{"formula": "monoclinic zirconium titanium hafnium silicide (Zr₂Ti₂Hf₃Si₅)", "sg": "C2, monoclinic", "case": "3 GPa", "xc": "GGA-PBEsol", "volume [Å³ per atom]": 16.8}
{"formula": "rhombohedral ordered Ga₀.₅In₁.₅O₃", "sg": "R3, rhombohedral", "xc": "SevenNet-l3i5 (machine-learned potential)", "volume [Å³ per atom]": 12.4}
{"formula": "orthorhombic nickel germanide", "sg": "Pnma, orthorhombic", "xc": "GGA-PBEsol", "volume [Å³ per atom]": 13.1, "experiment": "volume = 13.40 Å³/atom (diffraction)"}
{"formula": "hexagonal Mn₄S₂TeSe", "sg": "P6̄m2, hexagonal", "xc": "MACE-MPA-0 (machine-learned potential)", "remark": "not the ground state", "volume [Å³ per atom]": 19.3}
{"formula": "LiNb2O5", "sg": "Cmmm", "case": "+2.25% uniaxial strain along [010]", "xc": "optB88-vdW", "volume [Å³ per atom]": 12.6}
{"formula": "monoclinic lithium tin manganese oxide (Li₂SnMn₃O₈)", "sg": "Cc, monoclinic", "xc": "PBE+U", "volume [Å³ per atom]": 10.8}
{"formula": "CsCl-type thallium iodide", "xc": "LDA", "volume [Å³ per atom]": 33.4, "experiment": "volume = 36.99 Å³/atom (diffraction)"}
{"formula": "GePb3", "sg": "P-4m2", "case": "at 2 GPa", "xc": "GGA-PBEsol", "volume [Å³ per atom]": 34.2}
{"formula": "wurtzite indium phosphide", "sg": "P6₃mc, hexagonal", "case": "uniaxial strain ε = +3% along [0001]", "xc": "GGA-PBEsol", "volume [Å³ per atom]": 25.7, "experiment": "unstrained InP (F-43m): volume = 25.41 Å³/atom (diffraction)"}
{"formula": "hexagonal tungsten phosphide", "sg": "P6₃mc, hexagonal", "xc": "GGA-PBE", "volume [Å³ per atom]": 16.4, "experiment": "WP (Pnma): volume = 14.39 Å³/atom (diffraction)"}
{"formula": "α-lithium nitride", "case": "(0001) in-plane biaxial strain of +1%", "xc": "MACE-MPA-0 (machine-learned potential)", "volume [Å³ per atom]": 11.1, "experiment": "unstrained Li3N (P6/mmm): volume = 11.36 Å³/atom (diffraction)"}
{"formula": "tetragonal indium lithium oxide (InLiO)", "sg": "P4̄2m, tetragonal", "xc": "r²SCAN", "volume [Å³ per atom]": 16.4}
{"formula": "tetragonal barium calcium lead oxide (BaCaPb₂O₆)", "sg": "P4/mmm, tetragonal", "xc": "MACE-MPA-0 (machine-learned potential)", "volume [Å³ per atom]": 15.8}
{"formula": "trigonal gold scandium selenide (AuScSe₂)", "sg": "P3m1, trigonal", "case": "(112̄0) in-plane biaxial strain of +2.4%", "xc": "GGA-PBEsol", "volume [Å³ per atom]": 25.2}
{"formula": "rock-salt CaS", "sg": "Fm-3m", "case": "at 1.5 GPa", "xc": "GGA-PBEsol", "volume [Å³ per atom]": 21.8, "experiment": "CaS (Fm-3m) at ambient pressure: volume = 23.03 Å³/atom (diffraction)"}
{"formula": "monoclinic ordered Ge₀.₂₅Si₀.₇₅O₂", "sg": "C2, monoclinic", "case": "uniaxial strain ε = -1.5% along [010]", "xc": "RPBE", "volume [Å³ per atom]": 15.7}